| Formula | Symmetry | Method | Result | observed |
|---|---|---|---|---|
| Mo2OsAs7 | I4/mmm | hybrid DFT (HSE06) | calculated smallest direct band-gap energy E_g,dir 1.19 eV | - |
| manganese(II) bromide (MnBr2) | P-3m1 | r²SCAN+rVV10 | calculated smallest direct band-gap energy E_g,dir 3.06 eV | MnBr2 (P-3m1): band gap 5.1 eV (film, 2 layers, 1.7 K, scanning tunnelling spectroscopy) |
| Ba3AlHO4 | Pnma | hybrid DFT (HSE06) | calculated smallest direct band-gap energy E_g,dir 5.30 eV | - |
| Ba2ZrS4 | I4/mmm | hybrid DFT (HSE06) | calculated smallest direct band-gap energy E_g,dir 1.48 eV; calculated E_g (with SOC) 1.32 eV | - |